hybrid DFT (HSE06) gives Na2CsAs [No. 160] (with the lattice vectors of CsNa2P) a calculated electronic band gap of 0.45 eV. SevenNet-l3i5 (machine-learned potential) gives AgLaO3 [No. 40] a lowest optical phonon frequency at Γ (imaginary shown as negative) of 88.27 1/cm. DFT (r2SCAN) gives Cd3ZnTe3S [No. 8] (remark: doubtful) a relative permittivity εr (electronic contribution, averaged over directions) of 7.227 and a directionally averaged long-wavelength refractive index of 2.688. DFT-PBEsol gives Be4SO3 [No. 38] ((001) biaxial strain, ε = +2%) (remark: without LO-TO splitting) a highest-frequency Γ mode without LO–TO splitting of 883 1/cm. DFT-PBEsol gives Pt8NiFe [No. 10] a mean Fe–neighbor distance (12 nearest neighbors) of 2.659 angstrom and a mean Ni–neighbor distance (12 nearest neighbors) of 2.658 angstrom. DFT-PBEsol gives Ga3Mg6Si2Ge [No. 5] ((001) biaxial strain, ε = -1.6%) a lowest optical phonon frequency at Γ (imaginary shown as negative) of 76.00 1/cm. DFT (r2SCAN) predicts that orthorhombic OsB2 [Pmmn] (+2% biaxial strain in the (001) plane, other dimensions held) has a resistivity ρ at 300 K of 33.3 micro-ohm cm. In experiments on unstrained OsB2 (orthorhombic, Pmmn), the resistivity is 36 μΩ cm (ceramic, 300 K, four-probe ac resistivity). MACE-MPA-0 (machine-learned potential) gives Al3Ag2Y [No. 191] a cell volume per atom of 18.9 Å³ per atom. DFT (LDA) gives GaFe3Si2 [No. 191] ((0001) biaxial strain, ε = -1.6%) a total magnetic moment per atom of 0.00 Bohr magnetons per atom. PET-OMAD-S+D3(BJ) (machine-learned potential) gives CdZn3W4O16 [P2] a lowest optical phonon frequency at Γ (imaginary shown as negative) of 68.69 1/cm. DFT-PBEsol predicts that ZnCuAs [No. 186] (+2.4% biaxial strain in (11-20), no Poisson relaxation) (remark: without LO-TO splitting) has a highest-frequency Γ mode without LO–TO splitting of 218 1/cm. DFT-PBEsol gives Cd4Mg2S3Se3 [No. 156] (+2% biaxial strain in (0001), no Poisson relaxation) (remark: doubtful) a relative permittivity εr (electronic contribution, averaged over directions) of 6.034 and a directionally averaged long-wavelength refractive index of 2.456.